Compound & Space group & Method & Remark & Formation energy from the elements [eV/atom] & experiment \\
\hline
Sr3RuC4 & C2/m & TM & doubtful: it includes the strain energy of another functional's geometry & 0.0 & - \\
Hf₅C₄N & Immm & DFT-PBEsol & - & -1.2 & - \\
BaZn₂Al & R3m & MACE-MPA-0 (machine-learned potential) & - & -0.2 & - \\
K2TeSe3 & P21/c & DFT-PBEsol & - & -0.7 & - \\
SrLaCu₂Sb₂ & P-3m1 & DFT-HSE06 & doubtful: it includes the strain energy of another functional's geometry & -0.9 & - \\
Si₃CO₈ & C2 & WC & doubtful: it includes the strain energy of another functional's geometry & -2.2 & - \\
SrAl2 & P6/mmm & DFT (LDA) & doubtful: it includes the strain energy of another functional's geometry & -0.2 & - \\
Cd2SeTe & Pmc21 & r2SCAN+rVV10 & doubtful: it includes the strain energy of another functional's geometry & -0.6 & - \\
YRhAu2 & I4/mmm & DFT (LDA) & - & -0.7 & - \\
Ti2Ga & Cmcm & DFT (LDA) & doubtful: it includes the strain energy of another functional's geometry & -0.4 & Ti2Ga (P63/mmc): formation enthalpy = -117 kJ/mol, or -0.4042 eV/atom (powder, 298 K, direct synthesis calorimetry) \\
Hf2TeSe5 & Pm & rVV10 & - & -0.9 & - \\
Au2AgAl & P4/mmm & DFT-PBEsol & - & -0.3 & - \\